chalcopyrite AgGaS2 (I-42d): theory against experiment

Formation energy: calculated: DFT-LDA -0.58 eV/atom; PET-OMAD-S+D3(BJ) (machine-learned potential) -0.572 eV/atom; PET-OMAD-S (machine-learned potential) -0.525 eV/atom; vdW-DF2 -0.571 eV/atom; revTPSS -0.435 eV/atom; r2SCAN meta-GGA -0.639 eV/atom; DFT (PBE) -0.516 eV/atom; SevenNet-l3i5+D3(BJ) (machine-learned potential) -0.576 eV/atom; HSE06 hybrid DFT -0.641 eV/atom; r2SCAN+D3 -0.628 eV/atom; PBEsol+D3(BJ) -0.579 eV/atom; revPBE -0.484 eV/atom; PET-MAD-S 1.6 (machine-learned potential) -0.658 eV/atom; PET-OMat-S+D3(BJ) (machine-learned potential) -0.577 eV/atom | expt.: -302.8 kJ/mol, or -0.7846 eV/atom (formation enthalpy, 298 K, EMF)
Electronic dielectric constant: calculated: r2SCAN with independent particles and G0W0's gap, on the r2SCAN structure 5.81; PBE0 5.61; r2SCAN0 5.34; DFT (PBEsol) 7.62; revPBE+D3 6.96; DFT (PBE) 7.28; BLYP 7.45; HSEsol 5.93; PBE+D3 7.22; DFT-LDA 7.81; N12 6.345; r2SCAN meta-GGA 6.242; HSE06 hybrid DFT 5.73; r2SCANh 5.8 | expt.: 5.7 (optical reflectivity)
Debye temperature: calculated: DFT (PBEsol) 260 K; DFT-LDA 266.1 K; BEEF-vdW 241 K; PET-OMAD-S (machine-learned potential) 250.1 K; DFT (PBE) 255 K; HSE06 hybrid DFT 265 K; SCAN 247 K; PBE0 265 K; r2SCAN meta-GGA 251 K; RPBE 253 K; AM05 265 K; r2SCAN+D4 242 K; optB86b-vdW 230 K; HSE06+D3 250 K | expt.: 255 K
Thermal expansion at 300 K: calculated: r2SCAN meta-GGA 7.2 10⁻⁶/K; DFT (PBEsol) 5.479 10⁻⁶/K; PET-OMAD-S (machine-learned potential) 6.123 10⁻⁶/K | expt.: 3.33 10⁻⁶/K (chalcopyrite, 301 K, average over axes, X-ray powder diffraction)
Melting point: calculated: r2SCAN meta-GGA 1279 K | expt.: 1270 K; 1238 K
Bulk modulus: calculated: DFT (PBEsol) 72.52 GPa; r2SCAN0 70 GPa; rev-vdW-DF2 64.8 GPa; BLYP 50.7 GPa; MACE-MPA-0 (machine-learned potential) 57.02 GPa; MS2 67.2 GPa; SCAN 69.7 GPa; SevenNet-l3i5+D3(BJ) (machine-learned potential) 67.49 GPa; revPBE+D3 65.7 GPa; BEEF-vdW 54.2 GPa; DFT (PBE) 60.6 GPa; PBE0 66 GPa; r2SCAN meta-GGA 68 GPa; HSE06 hybrid DFT 64.7 GPa | expt.: 60 GPa (chalcopyrite); 67 GPa (chalcopyrite); 66.8 GPa